Task: estimate the revPBE+D3 result for Ni3Sn-type Mg3Cd.
Answer: mean atomic volume 20.2 Å3/atom

Measurements on Bi2Se3 (R-3m) find a volume of 28.38 Å³/atom (diffraction).
Q: What does r²SCAN+D4 give for paraguanajuatite (Bi2Se3)?
A: The mean atomic volume is 29.4 Å3/atom.

In the lab, Ag2In2GeSe6 (Cc) shows a volume of 25.76 Å³/atom (diffraction).
Q: What does HSE give for Ag2In2GeSe6 (space group Cc)?
A: The mean atomic volume is 27.4 Å3/atom.

Measurements on K3B6O10Br (R3m) find a volume of 13.08 Å³/atom (293 K, diffraction).
Task: estimate the AM05 result for K3B6O10Br (space group R3m).
Answer: mean atomic volume 13.4 Å3/atom

As measured, CaMoO4 (I41/a) has a volume of 12.98 Å³/atom (diffraction).
Task: estimate the r²SCAN, at 300 K with vibrations result for scheelite-type CaMoO4 (space group I41/a).
Answer: mean atomic volume 13.2 Å3/atom

In the lab, Ag2Mo2O7 (P-1) shows a volume of 13.36 Å³/atom (diffraction).
Q: What does PBE+D3 give for triclinic Ag2Mo2O7?
A: The mean atomic volume is 13.4 Å3/atom.

When PbSe (Fm-3m) is measured, the volume is 28.71 Å³/atom (diffraction).
Task: estimate the r²SCAN result for rock-salt PbSe (space group Fm-3m).
Answer: mean atomic volume 29.5 Å3/atom

Measurements on InSb2S4Cl (C2/m) find a volume of 24.32 Å³/atom (293 K, diffraction).
Q: What does GGA-PBEsol give for InSb2S4Cl (space group C2/m)?
A: The mean atomic volume is 23.8 Å3/atom.

Experimentally, BeSO4 (I-4) has a volume of 11.59 Å³/atom (diffraction).
Task: estimate the AM05 result for alpha-BeSO4.
Answer: mean atomic volume 12.3 Å3/atom

Experimentally, PtS2 (P-3m1) has a volume of 18.26 Å³/atom (diffraction).
Task: estimate the vdW-DF3-opt2 result for 1T-PtS2 (space group P-3m1).
Answer: mean atomic volume 18.0 Å3/atom

Task: estimate the r²SCAN-L result for Mo5Ge3 (space group P63/mcm).
Answer: mean atomic volume 15.3 Å3/atom

As measured, CeRh3 (Pm-3m) has a volume of 16.28 Å³/atom (diffraction).
Task: estimate the r²SCAN0 result for CeRh3 (space group Pm-3m).
Answer: mean atomic volume 15.9 Å3/atom

Q: What does RPBE give for σ-Ta2Al (space group P42/mnm)?
A: The mean atomic volume is 17.5 Å3/atom.

In experiments on FeGe (P213), the volume is 12.89 Å³/atom (diffraction).
Q: What does vdW-DF-cx give for B20 FeGe (space group P213)?
A: The mean atomic volume is 12.2 Å3/atom.

Measurements on Cs2AgSbCl6 (Fm-3m) find a volume of 30.32 Å³/atom (213 K, diffraction).
Task: estimate the vdW-DF3-opt2 result for cubic Cs2AgSbCl6.
Answer: mean atomic volume 30.0 Å3/atom

In the lab, Tl2S (R3) shows a volume of 28.71 Å³/atom (diffraction).
Task: estimate the r²SCAN-L result for Tl2S (space group R3).
Answer: mean atomic volume 31.6 Å3/atom